{"formula": "Y3Ga5O12", "sg": "Ia-3d", "measured": "static permittivity = 11.56 (ceramic, sintered at 1500 C)", "xc": "r2SCANh", "static dielectric constant": 12.1}
{"formula": "tetragonal RbH2PO4", "measured": "a = 7.608, c = 7.298 Å (H2_2)", "xc": "B3LYP", "lattice constant a [Å]": 7.690, "cell length c [Å]": 7.403}
{"formula": "KI", "sg": "Fm-3m", "measured": "a = 7.05 Å (298 K)", "xc": "LDA", "lattice constant a [Å]": 6.818}
{"formula": "beta-FeB", "sg": "Pnma", "measured": "formation enthalpy = -72.8 kJ/mol (orthorhombic, 298 K)", "xc": "LAK", "formation energy per atom [eV per atom]": -0.11}
{"formula": "zinc-blende BP", "sg": "F-43m", "measured": "static permittivity = 11 (zincblende, 300 K)", "xc": "PBE", "static dielectric constant": 9.3}
{"formula": "FeB-type ThSi", "measured": "formation enthalpy = -126 kJ/mol (298 K)", "xc": "BLYP", "formation energy per atom [eV per atom]": -0.55}
{"formula": "ε-CoSi", "measured": "bulk modulus = 207 GPa", "xc": "PBEsol", "compression modulus [GPa]": 242}
{"formula": "Ba3GeS5", "sg": "Pnma", "case": "using the r2SCAN-rVV10 relaxed structure", "measured": "band gap = 3.0 eV (orthorhombic, single crystal)", "xc": "HSE06", "calculated electronic band gap [eV]": 3.17}
{"formula": "DyVO4", "sg": "I41/amd", "measured": "a = 7.143, c = 6.313 Å (zircon)", "xc": "LDA", "lattice constant a [Å]": 7.033, "cell length c [Å]": 6.173}
{"formula": "TlAgTe2", "sg": "I-4m2", "measured": "volume = 29.23 Å³/atom (diffraction)", "xc": "rev-vdW-DF2", "atomic volume [Å^3/atom]": 29.3}
{"formula": "delafossite CuGaO2", "sg": "R-3m", "xc": "BLYP", "remark": "the highest polar mode's", "frequency of the q = 0 transverse optical mode [cm^-1]": 561}
{"formula": "orthorhombic BaBr2", "measured": "a = 8.276, b = 4.956, c = 9.919 Å (quoted from Brackett et al., on the paper's own axes)", "xc": "HSE06", "lattice constant a [Å]": 8.326, "b [Å]": 5.037, "cell length c [Å]": 9.995}